Calculated properties

compound; space group; system; theory; volume [Å³ per atom]; measured
vanadium aluminium carbide MAX phase; P6_3/mmc, #194; -1% biaxial strain parallel to (10-10); PET-OMAD-S (machine-learned potential); 11.5; -
monoclinic Si6CSn2Ge3; C2, #5; +0.8% biaxial strain parallel to (001); r2SCAN; 20.9; -
Heusler ScCu2In; Fm-3m; -; MS-PBEl; 16.2; volume = 16.09 Å³/atom (diffraction)
vacancy-ordered double perovskite cesium hexabromohafnate; Fm-3m, #225; -; LAK; 36.0; -
tetragonal tantalum(IV) fluoride; I4/mmm, #139; -1% biaxial strain parallel to (001); HSE06+D3(BJ); 13.1; -
Ge2Sn3; Imma; -; PET-OMAD-S (machine-learned potential); 29.8; -
orthorhombic Ge2As2O; Cmc2_1, #36; -; SevenNet-l3i5 (machine-learned potential); 23.5; -
SnMn3N antiperovskite; -; -; PBEsol; 11.1; -
cubic Zn2Pd; Fm-3m, #225; -; r2SCAN-L; 17.4; -
Ti2VC; P63/mmc; -; PET-OMat-S (machine-learned potential); 13.4; -
tetragonal Ga3B2Bi5; I-4m2, #119; -; vdW-DF2; 31.2; -
tetragonal SrRbAs; P4/nmm, #129; -; PBEsol; 38.5; -